First-principles data

ScCoAl3 (space group Pnma) by DFT (r2SCAN) => stiffness coefficient c11 194 GPa, stiffness coefficient c12 54.4 GPa, stiffness coefficient c13 69.9 GPa, stiffness coefficient c22 181 GPa, stiffness coefficient c23 81.4 GPa, stiffness coefficient c33 174 GPa
hexagonal BaF2 by DFT (r2SCAN) => volume 16.8 Å^3/atom; vs experiment: BaF2 (Fm-3m): volume = 19.86 Å³/atom (diffraction)
SnIrRhZr (space group I-4m2), Sn-119 Moessbauer spectrometry by DFT (r2SCAN) => isomer shift at Sn nuclei (CaSnO3 or SnO2 standard) 1.35 mm/s, electric quadrupole splitting at the tin nucleus -0.51 mm/s, electric field gradient Vzz at Sn 6.19 ×10²¹ V/m², Sn quadrupolar asymmetry parameter ηQ 0.00
CsAcTe2O6 (space group C2/c) by DFT (r2SCAN) => enthalpy of formation -1.99 eV/atom
CuNi2Zr (space group Pmmn) by DFT (r2SCAN) => plasma frequency ωp 4.19 eV, rms electron group velocity at EF 4.28 ×10⁵ m/s, λ × ρ0 13.1 ×10⁻¹⁶ Ω m², lowest plasma frequency ωp 2.95 eV, largest principal value of ωp 4.78 eV, electrical resistivity times electron mean free path (ρ·λ) for transport along the best axis 10.5 ×10⁻¹⁶ Ω m²
C16H18RuS2 (space group P-1) by r2SCAN+rVV10 => hole effective mass at 16° from the a axis 7.4 mₑ, hole effective mass mh* at 18° from the b* axis 13 mₑ, hole effective mass mh* at 13° from [001] 44 mₑ
Zn2NiCo (space group P4/mmm) by DFT (r2SCAN) => Ni quadrupolar coupling constant CQ (absolute value) 8.05 MHz, maximum nickel nuclear quadrupole resonance (NQR) frequency 4.03 MHz, electric field gradient Vzz at Zn -1.62 ×10²¹ V/m², Zn quadrupolar asymmetry parameter ηQ 0.00, Zn quadrupolar coupling constant CQ (absolute value) 4.78 MHz, maximum zinc nuclear quadrupole resonance (NQR) frequency 1.43 MHz
Ga2In2Ba3 (space group C2/m) by DFT (r2SCAN) => Ga 4s orbital occupancy per atom 1.2, gallium 4s band centre (filled states only, Fermi level at zero) -6.17 eV, Ga 4p orbital occupancy per atom 2.6, gallium 4p band centre (filled states only, Fermi level at zero) -2.05 eV
Sc2OCl3 (space group C2/m) by r2SCAN+rVV10 => me* (2° from [100]) 5.7 mₑ, electron m* (∥ b) 10 mₑ, electron effective mass at 2° from the normal to the ab plane 11 mₑ
Sn3TeS8 (space group R-3m) by r2SCAN+rVV10 => effective mass of electrons 0.44 mₑ
InAuZrHf (space group P4mm) by DFT (r2SCAN) => optical absorption per unit volume of a small spherical particle in water between 400 and 700 nm 18 μm²/μm³, optical absorption per unit volume of a small spherical particle in water between 700 and 1350 nm 5.8 μm²/μm³
Au2ZnBi (space group P21/m) by DFT (r2SCAN) => stiffness coefficient c46 -10.9 GPa